Calculated properties

NaBO2 (R-3c) / LDA / volume 10.2 Å³/atom [experimental value: volume 11.08 Å³/atom (diffraction)]
FeSi-type manganese silicide / PBE0 / formation energy -0.01 eV/atom [experimental value: formation enthalpy -60 kJ/mol]
antifluorite Rb2O (Fm-3m) / PBE / volume 27.0 Å³/atom [experimental value: volume 25.52 Å³/atom (diffraction)]
TlAgSe2 (P-31m) / HSE06 / lattice constant a 10.329 Å / lattice constant c 7.324 Å [experimental value: a = 9.7, c = 8.25 Å (diffraction)]
kesterite Cu2ZnGeS4 (I-4) / PBE / volume 19.1 Å³/atom
K2Ce(PO4)2 (I41/amd) / PBE0 / volume 15.9 Å³/atom [experimental value: volume 15.86 Å³/atom (diffraction)]
galena (lead monosulfide) (No. 225) / r²SCAN+D4 / elastic constant C33 144 GPa / elastic constant C44 20.5 GPa / elastic constant C66 20.5 GPa [experimental value: C44 24.8 GPa (galena, single crystal, 298 K)]
K$_2$CuIn$_3$Se$_6$ (No. 15) / rev-vdW-DF2 / formation energy -0.74 eV/atom
aluminium oxide hydroxide (No. 31) / rev-vdW-DF2 / calculated least direct gap 5.91 eV
Ti2GeC MAX phase (P63/mmc) / vdW-DF2 / bulk modulus 130 GPa [experimental value: bulk modulus 211 GPa (MAX phase)]
L21 Pd$_2$HfGa / HSEsol / volume 15.8 Å³/atom
Ce15B8N25 (R-3c) / r²SCAN+D3 / calculated band gap 0.00 eV
zinc gallium oxide spinel / r²SCAN+D4 / elastic constant C33 276 GPa / elastic constant C44 120 GPa / elastic constant C66 120 GPa
orthoferrite samarium ferrite (No. 62) / B3LYP (remark: 4f levels left out) / calculated band gap 3.52 eV [experimental value: optical gap 2.06 eV]
EuGa2Se4 (Fddd), on the r2SCAN+rVV10 structure / r²SCAN0 / calculated least direct gap 3.11 eV
GdNi (No. 63) / r²SCAN / volume 20.4 Å³/atom [experimental value: volume 20.66 Å³/atom (diffraction)]
B2 caesium chloride / vdW-DF2 / isotropic shear modulus 9.85 GPa / isotropic Young's modulus 25.1 GPa / isotropic Poisson's ratio 0.273 / elastic constant C11 36.0 GPa / elastic constant C12 9.6 GPa / elastic constant C13 9.6 GPa [experimental value: shear modulus 9.91 GPa (CsCl structure, polycrystal, 298 K, Voigt-Reuss-Hill average of single-crystal constants, from single-crystal elastic constants), Young's modulus 25 GPa (cubic, polycrystal, 293 K), Poisson's ratio 0.27 (cubic, 293 K, polycrystal average from single-crystal data), C11 36.64 GPa (CsCl type, single crystal, 298 K, adiabatic), C12 8.82 GPa (CsCl type, single crystal, 298 K, adiabatic)]
wurtzite zinc monosulfide (No. 186) / r²SCANh / calculated band gap 3.44 eV [experimental value: band gap 3.91 eV (2H, 2 K, gap at Gamma)]
cubic cadmium(II) selenide (No. 216) / LAK / calculated band gap 1.22 eV [experimental value: band gap 1.7 eV (sphalerite, 300 K, direct)]
rock-salt BaO (Fm-3m), on the r2SCAN structure / QSGW / calculated least direct gap 5.37 eV [experimental value: smallest direct gap 3.98 eV (NaCl type, single crystal, 2 K, direct gap at X point)]
InPS$_4$ (No. 82) / rev-vdW-DF2 / volume 24.2 Å³/atom [experimental value: volume 23.87 Å³/atom (diffraction)]
ilmenite nickel titanium trioxide / PBEsol (remark: in its own antiferromagnetic order) / magnetic moment 0.00 μB/atom [experimental value: saturation moment per atom 0.446 μB (in a saturating field, 1.5 K, pulsed-field magnetisation)]
SrMn$_2$As$_2$ (No. 164) / vdW-DF2 / lattice constant a 4.359 Å / lattice constant c 7.409 Å [experimental value: a = 4.296, c = 7.3 Å (trigonal CaAl2Si2-type, 300 K, hexagonal setting, powder XRD Rietveld)]
paraelectric antimony sulphoiodide / HSEsol / bulk modulus 17 GPa
monoclinic ZrO2 (P21/c) / vdW-DF3-opt2 / elastic constant C33 222 GPa / elastic constant C44 86.4 GPa / elastic constant C66 129 GPa
cubic trisilicon tetranitride / B3LYP / Debye temperature 1326 K [experimental value: Si3N4 (phase not stated): Debye temperature 1150 K]
KSb5S8 (Pc) / r²SCAN+rVV10, corrected for spin-orbit coupling / calculated band gap 1.70 eV [experimental value: optical gap 1.82 eV (crystalline)]
rock-salt RbBr (Fm-3m) / BEEF-vdW / lattice constant a 7.091 Å [experimental value: a = 6.877 Å (diffraction)]
hexagonal phosphoric anhydride (No. 161) / r²SCAN0 / calculated least direct gap 9.37 eV
rutile-type manganous fluoride, r2SCAN+U relaxed structure / r²SCANh / calculated band gap 4.23 eV [experimental value: band gap 9.0 eV (rutile)]
BaAg$_2$SnS$_4$ (No. 23) / PBE+D3 / volume 24.5 Å³/atom [experimental value: volume 24.78 Å³/atom (diffraction)]
NaCl-type lithium iodide / r²SCAN+rVV10 / elastic constant C33 40.9 GPa / elastic constant C44 16.4 GPa / elastic constant C66 16.4 GPa [experimental value: C44 14.07 GPa (NaCl structure, single crystal, 298 K, adiabatic, ultrasonic)]